Simulation summary

With GGA-PBEsol, we obtain for cubic Pt3Au in Pm-3m a transverse sound velocity v_t of the polycrystalline aggregate of 1.741 km s⁻¹ and a Debye temperature from elastic constants of 235.1 K.

With PET-OMAD-S (machine-learned potential), we obtain for tetragonal Zr2CN in P4/mmm a transverse sound velocity v_t of the polycrystalline aggregate of 4.643 km s⁻¹ and a Debye temperature from elastic constants of 664.5 K.

Calculations on cubic NaLi3S2 in Pn-3m with GGA-PBEsol yield a transverse sound velocity v_t of the polycrystalline aggregate of 3.477 km s⁻¹ and a Debye temperature from elastic constants of 443.9 K.

Calculations on MgZn3O4 in Pm-3m with PET-OMAD-S (machine-learned potential) yield a transverse sound velocity v_t of the polycrystalline aggregate of 3.753 km s⁻¹ and a Debye temperature from elastic constants of 585.6 K.

Calculations on cubic Zn4S3O in P-43m with GGA-PBEsol yield a transverse sound velocity v_t of the polycrystalline aggregate of 2.778 km s⁻¹ and a Debye temperature from elastic constants of 359.4 K.

With GGA-PBEsol, we obtain for tetragonal Ga2SbP in P-4m2 a transverse sound velocity v_t of the polycrystalline aggregate of 2.760 km s⁻¹ and a Debye temperature from elastic constants of 316.0 K.

With PBE+D3(BJ), we obtain for GaAlO3 in R3m (-0.5% biaxial strain in the (0001) plane) a transverse sound velocity v_t of the polycrystalline aggregate of 3.217 km s⁻¹ and a Debye temperature from elastic constants of 490.3 K.

With GGA-PBEsol, we obtain for trigonal TiSiC2 in P3m1 (uniaxial strain ε = +1% along [1-100]) a transverse sound velocity v_t of the polycrystalline aggregate of 4.628 km s⁻¹ and a Debye temperature from elastic constants of 682.4 K.

Calculations on trigonal SrGaGeH in P3m1 ((0001) biaxial strain, ε = +1%) with GGA-PBEsol yield a transverse sound velocity v_t of the polycrystalline aggregate of 2.846 km s⁻¹ and a Debye temperature from elastic constants of 350.8 K.

With PET-OMAD-S (machine-learned potential), we obtain for tetragonal TaNbC2 in P4/mmm a transverse sound velocity v_t of the polycrystalline aggregate of 3.554 km s⁻¹ and a Debye temperature from elastic constants of 531.0 K.

With GGA-PBEsol, we obtain for hexagonal CdTe a transverse sound velocity v_t of the polycrystalline aggregate of 1.540 km s⁻¹ and a Debye temperature from elastic constants of 158.8 K. Experimentally, CdTe (F-43m) has a Debye temperature of 158 K (from elastic constants, from measured elastic constants). Experimentally, CdTe (zincblende, F-43m) has a transverse speed of sound of 1.7 km/s (300 K).

Calculations on monoclinic Fe2Se3S in Pm with GGA-PBEsol yield a transverse sound velocity v_t of the polycrystalline aggregate of 3.951 km s⁻¹ and a Debye temperature from elastic constants of 524.3 K.

Calculations on Ga2AlP2As in I-4m2 with DFT-LDA yield a transverse sound velocity v_t of the polycrystalline aggregate of 3.453 km s⁻¹ and a Debye temperature from elastic constants of 415.7 K.

Calculations on orthorhombic SnSiO4 in Cmmm with GGA-PBEsol yield a transverse sound velocity v_t of the polycrystalline aggregate of 4.688 km s⁻¹ and a Debye temperature from elastic constants of 722.8 K.

Calculations on tetragonal Hf2VTiN4 in I4/mmm with GGA-PBEsol (remark: not the ground state) yield a transverse sound velocity v_t of the polycrystalline aggregate of 4.054 km s⁻¹ and a Debye temperature from elastic constants of 613.9 K.

With GGA-PBEsol, we obtain for monoclinic Na3ScIn2S6 in C2/m a transverse sound velocity v_t of the polycrystalline aggregate of 2.912 km s⁻¹ and a Debye temperature from elastic constants of 352.2 K.

With GGA-PBEsol, we obtain for tetragonal Pt2GeSi in P4mm a transverse sound velocity v_t of the polycrystalline aggregate of 2.263 km s⁻¹ and a Debye temperature from elastic constants of 306.1 K.

With PET-OMAD-S (machine-learned potential), we obtain for tetragonal Mg4PbSi in P4/mmm a transverse sound velocity v_t of the polycrystalline aggregate of 2.804 km s⁻¹ and a Debye temperature from elastic constants of 321.9 K.

With PET-OMAD-S (machine-learned potential), we obtain for cubic Y2ZnHg in Fm-3m a transverse sound velocity v_t of the polycrystalline aggregate of 1.911 km s⁻¹ and a Debye temperature from elastic constants of 222.5 K.

Calculations on zinc-blende SiGe in F-43m with GGA-PBEsol yield a transverse sound velocity v_t of the polycrystalline aggregate of 3.815 km s⁻¹ and a Debye temperature from elastic constants of 453.7 K.

With GGA-PBEsol, we obtain for monoclinic TlBiTeSe in C2/m a transverse sound velocity v_t of the polycrystalline aggregate of 1.602 km s⁻¹ and a Debye temperature from elastic constants of 168.8 K.

Calculations on rhombohedral ZnGeN2 in R-3m ((0001) biaxial strain, ε = -2.4%) with GGA-PBEsol yield a transverse sound velocity v_t of the polycrystalline aggregate of 3.971 km s⁻¹ and a Debye temperature from elastic constants of 631.8 K.

Calculations on ScIn3N4 in Pm-3m with GGA-PBEsol yield a transverse sound velocity v_t of the polycrystalline aggregate of 3.798 km s⁻¹ and a Debye temperature from elastic constants of 544.5 K.

Calculations on cubic K4BrF3 in Pm-3m with DFT-LDA yield a transverse sound velocity v_t of the polycrystalline aggregate of 2.350 km s⁻¹ and a Debye temperature from elastic constants of 276.2 K.

With PET-OMAD-S (machine-learned potential), we obtain for tetragonal Li2AlGaTe4 in I-4 a transverse sound velocity v_t of the polycrystalline aggregate of 1.566 km s⁻¹ and a Debye temperature from elastic constants of 169.5 K.

With GGA-PBEsol, we obtain for CdHgTe2 in P-4m2 a transverse sound velocity v_t of the polycrystalline aggregate of 1.407 km s⁻¹ and a Debye temperature from elastic constants of 144.8 K.

Calculations on tetragonal GeSiC2 in P-4m2 with GGA-PBEsol yield a transverse sound velocity v_t of the polycrystalline aggregate of 5.984 km s⁻¹ and a Debye temperature from elastic constants of 880.1 K.

Calculations on trigonal InGaN2 in P3m1 with GGA-PBEsol yield a transverse sound velocity v_t of the polycrystalline aggregate of 3.285 km s⁻¹ and a Debye temperature from elastic constants of 460.5 K.

With GGA-PBEsol, we obtain for tetragonal PbTiO3 (under an applied pressure of 20 GPa) (remark: doubtful) a transverse sound velocity v_t of the polycrystalline aggregate of 3.272 km s⁻¹ and a Debye temperature from elastic constants of 490.3 K. Measurements on PbTiO3 (P4mm) at ambient pressure find a Debye temperature of 337 K (polycrystal, calorimetric, specific heat).

Calculations on cubic Cs3KBr4 in Pm-3m with PET-OMAD-S (machine-learned potential) yield a transverse sound velocity v_t of the polycrystalline aggregate of 1.293 km s⁻¹ and a Debye temperature from elastic constants of 121.5 K.

With GGA-PBEsol, we obtain for rhombohedral Mg2TiSnO6 in R3 a transverse sound velocity v_t of the polycrystalline aggregate of 4.087 km s⁻¹ and a Debye temperature from elastic constants of 614.2 K.

Calculations on LiI in P63mc with GGA-PBEsol yield a transverse sound velocity v_t of the polycrystalline aggregate of 1.140 km s⁻¹ and a Debye temperature from elastic constants of 120.8 K. In the lab, LiI (NaCl structure, Fm-3m) shows a transverse speed of sound of 1.609 km/s (polycrystal, derived from elastic constants and density, VRH average) and a Debye temperature of 177 K (298 K, from elastic constants, from room-temperature elastic constants).